Simulation summary

LiAuCl₂ (lithium gold chloride) (R-3m, no. 166) by GW (G0W0@r2SCAN) -> calculated smallest direct gap 5.853 eV
Pb4SSe2Te (F222), +3% biaxial strain in the (110) plane, other dimensions held by HSE06 -> calculated smallest direct gap 0.691 eV, energy relative to the unstrained cell 18.81 meV/atom, mean in-plane stress, positive in tension 3.035 GPa
CdGeO₃ perovskite by optPBE-vdW -> calculated smallest direct gap 1.276 eV
Al₆Te₂Se₃S (P3m1, no. 156), (0001) biaxial strain, ε = +2% by TM -> calculated smallest direct gap 1.599 eV
Ca4PdSe6 (R-3c) by HSE06@PBE -> calculated smallest direct gap 0.637 eV
Sn₂Cd₃S₃Se₂ (R3m, no. 160) by HSE06 -> calculated smallest direct gap 1.350 eV
cubic ZrO₂ (Fm-3m, no. 225) by HSE06 -> calculated smallest direct gap 5.433 eV, energy relative to the Pbcn structure 21.96 meV/atom [measured: ZrO2 (monoclinic, P21/c): smallest direct gap = 5.3 eV (electron energy loss spectroscopy)]
C₆H₆N₂OS₂ (P2₁, no. 4), at p = 0.5 GPa by DD-PBE0 -> calculated smallest direct gap 3.722 eV
MgScAlTe₄ (magnesium scandium aluminum telluride) (I-4, no. 82) by PBE0 -> calculated smallest direct gap 3.242 eV
Na2H4ScO4Cl (P4/nmm) by GW (G0W0@r2SCAN) -> calculated smallest direct gap 7.188 eV
BaSrNH (P6₃mc, no. 186) by r²SCAN -> calculated smallest direct gap 1.999 eV
HfTi₃O₈ (hafnium titanium oxide) (P422, no. 89) by HSE06 -> calculated smallest direct gap 3.888 eV, median energy of the optical transitions 8.174 eV
SrPbZn₂O₂S₂ (P3m1, no. 156), +2.4% uniaxial deformation along [11-20], cell otherwise fixed by HSE06 -> calculated smallest direct gap 3.309 eV, median energy of the optical transitions 6.943 eV
S (P3₂21, no. 154), at p = 1 GPa by OFR2 -> calculated smallest direct gap 2.385 eV
LaNaSeSO8 (P3m1), on the lattice of LaAgSeSO8 by HSE06 -> calculated smallest direct gap 5.894 eV
SnHg3S4 (P-43m), +1% biaxial strain in the (001) plane by evGW0@PBEsol -> calculated smallest direct gap 1.548 eV
SrCaMoO₅ (strontium calcium molybdenum oxide) (P1, no. 1) by HSE06 -> calculated smallest direct gap 4.465 eV
orthorhombic BaSi₂, (100)-plane biaxial strain: +3.6%, cell clamped out of plane by HSE06 -> calculated smallest direct gap 1.507 eV [measured: BaSi2 (Pnma): smallest direct gap = 1.39 eV (film, 500 nm, 295 K, direct absorption edge from photocurrent spectrum)]
ScBN2 (P3m1) by HSEsol (remark: doubtful: the gap is so narrow that the bands may be crossed or inverted) -> calculated smallest direct gap 0.151 eV
monoclinic SrAl₂O₄, (010) biaxial strain, ε = -1.5% by PBEsol -> calculated smallest direct gap 4.339 eV [measured: unstrained SrAl2O4 (P21): band gap = 6.5 eV]
alpha-KrF2 (I4/mmm), at 1.5 GPa by rev-vdW-DF2 -> calculated smallest direct gap 2.795 eV
Y₄HfZr₃O₁₄ (yttrium hafnium zirconium oxide) (R-3m, no. 166), (0001) biaxial strain, ε = +3% by PBEsol -> calculated smallest direct gap 2.879 eV
AuBiO2 (P21/m) by HSE06+D3(BJ) -> calculated smallest direct gap 2.434 eV, hole mass (harmonic mean over directions) 0.907 m_e
Ba₃Sr₂CdO₆ (barium strontium cadmium oxide) (C2, no. 5) by HSE06 -> calculated smallest direct gap 3.859 eV